monoclinic indium germanate was studied in PBEsol, where its calculated bandgap equals 1.96 eV. In the lab, it shows a band gap of 4.43 eV.
Within GW (G0W0 from PBE), MoSSe (P-6m2) is found to have a calculated bandgap of 1.12 eV. Measurements on MoSSe (P3m1) find an optical gap of 1.78 eV (film, 1 layer, 0 K, photoluminescence of the neutral exciton).
Within WC, Ca1 Cd1 Ge1 (P6̄2m) (using the CaCdSn cell parameters) is found to have a calculated bandgap of 0.00 eV.
Within PBEsol, Br2 Fe2 O5 Sr3 (I4/mmm) is found to have a calculated bandgap of 0.00 eV.
Within HSE06@PBE, cubic thallous iodide (Pm3̄m) is found to have a calculated bandgap of 1.90 eV. In experiments on TlI (Cmcm), the band gap is 2.79 eV.
Within PBEsol, Ge1 Si3 (R3m) ((0001) biaxial strain, ε_∥ = +4.5%, ε_⊥ = 0) is found to have a calculated bandgap of 0.24 eV.
boron phosphide (P6̄m2) was studied in HSE06@PBE, where its calculated bandgap equals 1.05 eV. Measurements on BP (F-43m) find a band gap of 2.1 eV.
Within PBEsol, Ge3 N8 Si2 Sn1 (Imm2) ((001) in-plane biaxial strain of -1%) is found to have a calculated bandgap of 2.25 eV.
As2 Ga3 N1 (Imm2) was studied in PBEsol, where its calculated bandgap equals 0.00 eV.
Within HSE06@PBE, Hg1 O4 Sn2 Zn1 (Imm2) (at 3 gigapascals) (remark: doubtful) is found to have a calculated bandgap of 0.21 eV.
Al2AsBi (R3m) (on the lattice of Al2SbBi) was studied in PBEsol (remark: doubtful), where its calculated bandgap equals 0.00 eV.
Within HSE06, Au2 Br1 Cl1 (P3m1) is found to have a calculated bandgap of 1.11 eV.
Within PBE0@PBE, yttrium tantalate (C2/m) is found to have a calculated bandgap of 6.31 eV. Measurements on YTaO4 (phase not stated) find an optical gap of 5.1 eV (absorbance spectrum).
Within LDA, As3 B1 Ga2 (P3m1) is found to have a calculated bandgap of 0.00 eV.
Within B3LYP, Bi1 Cu1 O1 Se1 (P4/nmm) is found to have a calculated bandgap of 1.54 eV. Experimentally, it has a band gap of 0.82 eV (ZrSiCuAs type).
Within HSE06, cadmium silicon phosphide (P3m1) (using the GeSiP₂ cell parameters) is found to have a calculated bandgap of 0.00 eV. In the lab, unstrained CdSiP2 (chalcopyrite, I-42d) shows a band gap of 2.1 eV (300 K).
Fe1 Mo1 (P4/mmm) was studied in LDA, where its calculated bandgap equals 0.00 eV.
Co6 Ge3 Mg1 Si3 (P6̄m2) ((0001) biaxial strain, ε_∥ = +2.4%, ε_⊥ = 0) was studied in PBE, where its calculated bandgap equals 0.00 eV.
gamma-Si3N4 (Fd-3m) (+3.6% shear strain between [001] and [110]) was studied in PBE, where its calculated bandgap equals 2.91 eV. Experimentally, unstrained Si3N4 (c (cubic), Fd-3m) has a band gap of 4.8 eV.
Within WC, Hf1 O4 W1 (Cmmm) (at 8 gigapascals) is found to have a calculated bandgap of 0.00 eV.
Within GW (G0W0 from PBE), WTe2 (R3m) is found to have a calculated bandgap of 1.12 eV. Experiment gives WTe2 (1T', 6-layer polytype) a band gap of 0.06 eV (quantum spin Hall monolayer on bilayer graphene/6H-SiC, scanning tunneling spectroscopy).
Within HSE06+D3(BJ), I1 Mg1 N1 Zn1 (R3m) is found to have a calculated bandgap of 0.21 eV.
ZrSnS2Se2 (Cm) (-1.2% biaxial strain in the (100) plane) was studied in PBE+D3(BJ), where its calculated bandgap equals 0.00 eV.
N2 Sc1 Y1 (P3m1) was studied in r2SCAN, where its calculated bandgap equals 0.42 eV.
cubic CsO4Cl (F-43m) (+0.5% uniaxial strain along [110]) was studied in r2SCAN, where its calculated bandgap equals 6.32 eV.
InNO4 (P3121) was studied in HSE06@PBE, where its calculated bandgap equals 3.63 eV.
cadmium indium selenide (I4̄2m) was studied in B3LYP, where its calculated bandgap equals 1.82 eV. In the lab, CdIn2Se4 (α) shows a band gap of 1.51 eV (300 K, indirect, unpolarized, absorption).
Within PBEsol, In1 O3 Sc1 (Cc) (using the ScBiO₃ cell parameters) is found to have a calculated bandgap of 1.78 eV.
Within PBEsol, As1 Ga1 In1 P1 (Pm) ((100) in-plane biaxial strain of -1.5%) is found to have a calculated bandgap of 0.30 eV.
Within revTPSS, C3 Ge1 Si3 Sn1 (P3m1) (-1.6% [112̄0] uniaxial strain) is found to have a calculated bandgap of 0.00 eV.
Ge1 Si6 Sn1 (R3m) was studied in PBE, where its calculated bandgap equals 0.26 eV.
Within HSE06, Pd2 S2 Se1 Te1 (Pc) is found to have a calculated bandgap of 1.14 eV.